Simulation summary

## Sn3BrI5 [P3m1]
HSE06@PBE results
calculated lowest direct bandgap: 2.191 eV

## HfTi3Si4 [Pmmm], -0.75% uniaxial strain along [001]
PBEsol results
largest Si–ligand distance in the first coordination shell: 2.898 Å
mean lateral strain ε_lat: 0.294 %

## ordered Hf0.25Zr0.25Ti0.5O2 [No. 6], +3% shear deformation between [100] and [010]
GLLB-SC results
calculated bandgap energy: 5.89 eV

## Ge2S3Se, sheet, on the lattice of Sn2S3Se
LAK results
remark: doubtful
IP: 6.86 eV

## AlB2-type CaSi2 [P6/mmm]
rVV10 results
average volume per atom: 20.8 Å³/atom
measured: CaSi2 (P-3m1): volume = 22.25 Å³/atom (diffraction)

## body-centered cubic Nb
PBE results
bulk modulus: 169 GPa
measured: bulk modulus = 170.3 GPa (bcc)

## Pb2ZrTiO6 [Amm2]
MACE-MPA-0 (machine-learned potential) results
isotropic shear modulus μ (Hill approximation): 25.22 GPa
VRH Young's modulus: 67.00 GPa
ν_VRH: 0.328
aggregate compressional wave velocity VP: 3.689 km s⁻¹
S-wave velocity of the polycrystalline material: 1.865 km s⁻¹
Debye temperature derived from elastic moduli: 253.1 K
measured: PbZr0.5Ti0.5O3 (alloy): shear modulus = 30 GPa (ceramic, sample possibly porous)

## WSeTe, free-standing 2D crystal, +2% in-plane biaxial strain
PET-OMat-S (machine-learned potential) results
remark: without LO-TO splitting
top zone-centre optical mode: 267 1/cm